Simulation summary

We ran PBEsol on tetragonal As1 In2 P1 (P-4m2) (under biaxial strain of +1.6% in the (110) plane) and found that its cell volume per atom is 27.0 Å³ per atom.

We ran PBE on wurtzite CdTe (-3% (0001) biaxial strain, out-of-plane dimension fixed) and found that its min. optical phonon freq. at Γ (imag. as negative) is 24.28 cm^-1.

When monoclinic Ge4 Si1 Sn5 (Cm) (under uniaxial strain of +3% in the [010] direction) is calculated with r2SCAN, the longest Sn bond length in the first coordination shell is 2.836 Å and the average transverse strain is -0.665 %.

When orthorhombic Cd4 Pt1 (Ccce) is calculated with PBEsol (remark: without LO-TO splitting), the highest Γ-point phonon frequency is 177 cm^-1.

When delta-NbN is calculated with PBE, the formation energy per atom is -0.96 eV/atom. In experiments on NbN (phase not stated), the formation enthalpy is -56.2 kcal/mol (298 K).

When cubic Ca2 O6 Ti1 Zr1 (Fm-3m) (using the Sr2ZrTiO6 cell parameters) is calculated with LAK, the me* is 0.70 m_e.

When Y3Fe6Si2 (Im-3m) is calculated with PBE, the cell volume per atom is 15.6 Å³ per atom.

We ran r²SCAN+rVV10 on In2O3 (Pbcn) and found that its bulk modulus K is 188 GPa. As measured, In2O3 (cubic bixbyite, Ia-3) has a bulk modulus of 192.7 GPa (single crystal).

We ran PBE+rVV10L on L12 Pt3Zn and found that its cell volume per atom is 15.0 Å³ per atom. When it is measured, the volume is 14.75 Å³/atom (diffraction).

When BiAlPAs (P3m1) (on the lattice of InAlPAs) is calculated with LDA, the average DOS within approximately ±0.2 eV of the Fermi level is 0.293 states/eV per atom and the mean Fermi velocity ⟨vF⟩ is 5.155 10⁵ m/s.

When monoclinic Ge1 N4 Si2 (P21/m) (under uniaxial strain of +1% in the [001] direction) is calculated with PBE, the hole effective mass mh* harmonically averaged over directions is 1.183 m_e, the strain energy is 0.958 meV atom⁻¹ and the uniaxial stress (tension positive) is 2.841 GPa.

When rhombohedral Ga1 In1 O4 Zn1 (R3m) (under biaxial strain of -1.6% in the (0001) plane) is calculated with PBE, the strain energy is 5.138 meV atom⁻¹ and the half-trace of the in-plane stress tensor (compression negative) is -4.387 GPa.